Zr₂TiMo₂N₅ (space group #160) by MACE-MPA-0 (machine-learned potential) => V/N 11.0 Å³ per atom
ordered Sn₀.₀₆₂₅Ge₀.₇₅Si₀.₁₈₇₅ (space group #6) by PET-OMat-S (machine-learned potential) => V/N 23.9 Å³ per atom
MgSb₂ (space group #64) by r2SCAN => V/N 28.6 Å³ per atom
CuPbSrO₂F₂ (space group #63) by HSE06 => V/N 14.9 Å³ per atom
Li₃PSe₄ (space group #31), -2.4% (010) biaxial strain by PBEsol => V/N 22.1 Å³ per atom
rock-salt SnSe (space group Fm-3m), at 2 GPa by TPSS => V/N 26.4 Å³ per atom [observed: SnSe (Fm-3m) at ambient pressure: volume 27.27 Å³/atom (diffraction)]
ZrHfSc₆Mg₄ (space group #139), +1% (001) biaxial strain by PET-MAD-S 1.6 (machine-learned potential) => V/N 23.8 Å³ per atom
MnH₁₂TeO₉ (space group #146), pressure: 3 GPa by PBEsol => V/N 8.3 Å³ per atom
Ta₃WS₈ (space group #187) by rev-vdW-DF2 => V/N 19.1 Å³ per atom
perovskite KMgF3 (space group Pm-3m) by PBEsol => V/N 12.7 Å³ per atom [observed: volume 12.67 Å³/atom (diffraction)]
Cr3Pt13 (space group Amm2) by PET-OMat-S (machine-learned potential) (remark: not the ground state) => V/N 15.1 Å³ per atom
NiB4 (space group R-3m), +0.8% biaxial strain in the (0001) plane by LDA => V/N 7.1 Å³ per atom
Ni₂Co₄Fe (space group #160), -1.5% (0001) biaxial strain by MEAM (force field) => V/N 10.9 Å³ per atom
PbCa₃Se₄ (space group #123) by MACE-MPA-0 (machine-learned potential) => V/N 27.6 Å³ per atom
Fe2P-type Pd₂Si, +2% (10-10) biaxial strain by HSE06 => V/N 14.2 Å³ per atom [observed: unstrained Pd2Si (P-62m): volume 13.94 Å³/atom (diffraction)]
MnPb4 (space group Fmmm) by PBEsol (remark: not the ground state) => V/N 28.0 Å³ per atom
Ir₆Hf₃LuY₂ (space group #71) by r2SCAN+SOC => V/N 18.3 Å³ per atom
In₂Zr₃S₆ (space group #12), -2.25% (010) biaxial strain by PET-OMAD-S (machine-learned potential) => V/N 21.9 Å³ per atom
AlCa₂BaO₄F (space group #140) by SevenNet-0 (machine-learned potential) => V/N 13.8 Å³ per atom
D1a Cu₄Ti, +4.5% (001) biaxial strain by EAM (force field) => V/N 13.0 Å³ per atom
Ni₂PtTiSi₄ (space group #6) by PBEsol => V/N 13.5 Å³ per atom
CaSiF₆ (space group #148), under uniaxial strain of +2% in the [0001] direction by HSE06 (remark: doubtful: the pseudopotential, basis or grid may have caused an error) => V/N 15.0 Å³ per atom
Pt₂Ti₂S₃Se₅ (space group #6) by rev-vdW-DF2 => V/N 20.6 Å³ per atom
C₄H₅N₃O₂ (space group #1) by r2SCAN+D3(BJ)-ATM => V/N 9.4 Å³ per atom [observed: volume 9.69 Å³/atom (105 K, diffraction)]
In₂O₃ (space group #12) by PBEsol => V/N 12.3 Å³ per atom [observed: In2O3 (R-3c): volume 12.61 Å³/atom (diffraction)]
La4Cu4As3P (space group Imm2), at 6 GPa by PBEsol => V/N 19.3 Å³ per atom
WIr3 (space group Pm-3m) by rev-vdW-DF2 => V/N 14.6 Å³ per atom [observed: WIr3 (P63/mmc): volume 14.35 Å³/atom (diffraction)]
TiScP₂ (space group #166) by MACE-MPA-0 (machine-learned potential) => V/N 16.7 Å³ per atom
RhRb₃H₆ (space group #225), pressure: 1.5 GPa by PBEsol => V/N 15.2 Å³ per atom
C₁₆H₁₂N₈Se₂ (space group #2), pressure: 1.5 GPa by r2SCAN+D3(BJ) => V/N 9.6 Å³ per atom
NbVN2 (space group Pmm2), +1.5% uniaxial strain along [010] by PBEsol => V/N 9.6 Å³ per atom
Cu₂NiAl₂ (space group #139) by MACE-MPA-0 (machine-learned potential) => V/N 12.4 Å³ per atom